We ran PBE+D3(BJ) on WMoS3Se (P3m1) (+1% biaxial strain in the (0001) plane, other dimensions held) and found that its ⟨d$_{NN}$⟩ is 2.432 angstrom, its minimum distance from S to its nearest neighbors is 2.404 angstrom and its d$_{max}$ from S to its first coordination shell is 2.421 angstrom.
We ran PBE+D3(BJ) on AlB$_5$P$_6$ (Amm2) (at a pressure of 1 GPa) and found that its d$_{max}$ from B to its first coordination shell is 1.937 angstrom and its volumetric change is -3.217 %.
When Ti$_3$Nb$_2$C$_2$N$_3$ (Imm2) ((001)-plane biaxial strain: -0.75%) is calculated with MACE-MPA-0 (machine-learned potential), the total energy per atom referenced to zero strain is 2.090 meV atom⁻¹ and the average in-plane normal stress (+ tensile, − compressive) is -4.384 GPa.
We ran MS2 on a two-dimensional (2D) nanosheet of AlSb (+1.5% in-plane uniaxial strain perpendicular to the shortest lattice vector) and found that its E$_{vac}$ − E$_F$ is 4.29 eV.
When FeB (Pnma) is measured, the formation enthalpy is -17 kcal/mol (298 K). We ran r2SCAN on β-FeB (Pnma) (magnetic ordering: ferromagnetic) (remark: doubtful: it includes the strain energy of another functional's geometry) and found that its heat of formation is -0.23 eV/atom.
We ran HSE06@PBE on Pb$_2$AlTaO$_6$ (P4/mmm) ((001)-plane biaxial strain: -0.5%) and found that its calculated minimum direct band gap is 3.040 eV.
When SnGe$_3$ (P6$_3$mc) (-1.5% [0001] uniaxial strain) is calculated with PET-OMat-S (machine-learned potential), the cell volume per atom is 26.8 A^3/atom.
We ran vdW-DF-cx on Re2FeCu (Pmm2) (-2.4% uniaxial strain along [001]) and found that its calculated energy gap is 0.00 eV.
In the lab, InN (F-43m) shows a highest zone-centre phonon of 457 cm⁻¹ (film, Raman scattering). We ran LDA on rock-salt InN (remark: without LO-TO splitting) and found that its maximum zone-center phonon frequency (no LO-TO splitting) is 278 cm^-1.
When InGaPAs (R3m) (+1.5% strain along [11$\bar{2}$0], no Poisson relaxation) is calculated with MACE-MPA-0 (machine-learned potential), the total energy per atom referenced to zero strain is 1.926 meV atom⁻¹ and the uniaxial normal stress (compression negative) is 1.607 GPa.
When L12 Ag$_3$Au (Pm$\bar{3}$m) is calculated with PBEsol, the cell volume per atom is 16.7 A^3/atom.
When Cd$_2$Zn$_6$S$_7$Se (Cm) is calculated with PET-MAD-S 1.6 (machine-learned potential), the lowest ω$_{opt}$(Γ) (< 0 if imaginary) is 39.93 cm^-1.
We ran HSE06@PBE on a two-dimensional (2D) nanosheet of GaSe (under an in-plane biaxial strain of +0.8%) and found that its calculated minimum direct band gap is 2.851 eV.
We ran WC on cubic K$_2$Sn$_2$O$_3$ (remark: doubtful) and found that its CBM effective mass is 0.56 mₑ.
When WMoTe$_4$ (P$\bar{3}$m1) ((0001)-plane biaxial strain: -1.6%) is calculated with rev-vdW-DF2, the calculated minimum direct band gap is 1.052 eV.
We ran PET-OMat-S (machine-learned potential) on AgCuAl$_2$ (P4mm) and found that its cell volume per atom is 15.3 A^3/atom.
We ran MACE-MPA-0+D3(BJ) (machine-learned potential) on Mg$_3$H$_4$O$_5$ (P$\bar{3}$m1) and found that its K$_0$ is 75 GPa.
When ZrPtSe$_4$ (P$\bar{3}$m1) is calculated with PBE+D3(BJ), the cell volume per atom is 22.2 A^3/atom.
We ran WC on Nb$_2$MoRu$_9$ (P4/mmm) (at a pressure of 6 GPa) and found that its near-Fermi-level density of states (DOS, window half-width ≈ 0.4 eV) is 1.012 states/eV per atom.
In experiments on unstrained ZnGa2Se4 (defective stannite, I-42m), the band gap is 2.44 eV (single crystal, 0 K, temperature-dependent optical absorption). We ran AM05 on ZnGa$_2$Se$_4$ (Ama2) (+1% (001) biaxial strain, out-of-plane dimension fixed) and found that its calculated energy gap is 0.88 eV.
Experiment gives Mo2Se3Te (alloy, P63/mmc) an optical gap of 1.42 eV (1 layer, photoluminescence peak). When Mo$_2$Se$_3$Te (P3m1) is calculated with PBE+D3(BJ), the calculated minimum direct band gap is 1.113 eV.
When Ba$_3$Zr$_2$SnO$_9$ (P$\bar{3}$m1) is calculated with rigid-ion Morse (force field), the K$_0$ is 170 GPa.
We ran Stillinger-Weber (force field) on a two-dimensional (2D) nanosheet of Mo$_2$SSe$_3$ (under an in-plane biaxial strain of +0.75%) and found that its lowest ω$_{opt}$(Γ) (< 0 if imaginary) is 123.6 cm^-1.
We ran LDA on NiAs-type CrSb (at a pressure of 7.5 GPa) and found that its net magnetic moment μ is 1.06 μB per atom.
We ran PW91 on α-NiS (P63/mmc) and found that its near-Fermi-level density of states (DOS, window half-width ≈ 0.2 eV) is 0.622 states/eV per atom and its mean Fermi speed is 3.649 10⁵ m/s.
When V$_2$RuCoSi$_2$ (R$\bar{3}$m) is calculated with PBEsol, the near-Fermi-level density of states (DOS, window half-width ≈ 0.2 eV) is 0.971 states/eV per atom.
We ran PBE on GeSi3 (R3m) (-3% biaxial strain in the (0001) plane) and found that its strain perpendicular to the (0001) plane is 1.284 %.
We ran PBE on Si$_3$Ge$_5$ (P$\bar{4}$3m) ((001)-plane biaxial strain: +1%) (remark: doubtful: the gap is so narrow that the bands may be crossed or inverted) and found that its calculated minimum direct band gap is 0.468 eV.
When Pb$_2$SSe (P$\bar{4}$m2) is calculated with PBEsol (remark: doubtful: the gap is so narrow that the bands may be inverted), the CBM effective mass is 0.44 mₑ.
When unstrained Si3N4 (P63/m) is measured, the volume is 10.39 Å³/atom (150 K, diffraction). We ran PBE+D3 on beta-Si$_3$N$_4$ ((0001)-plane biaxial strain: +0.8%) and found that its cell volume per atom is 10.7 A^3/atom.
When Rb$_2$Cu$_2$Cl$_3$Br$_3$ (Cm) is calculated with PBE (remark: doubtful: it includes the strain energy of another functional's geometry), the heat of formation is -1.01 eV/atom.
When LiSbSe$_2$ (I4$_1$/amd) (+1.5% (100) biaxial strain, out-of-plane dimension fixed) is calculated with PBE, the total energy per atom referenced to zero strain is 3.398 meV atom⁻¹ and the average in-plane normal stress (+ tensile, − compressive) is 1.460 GPa.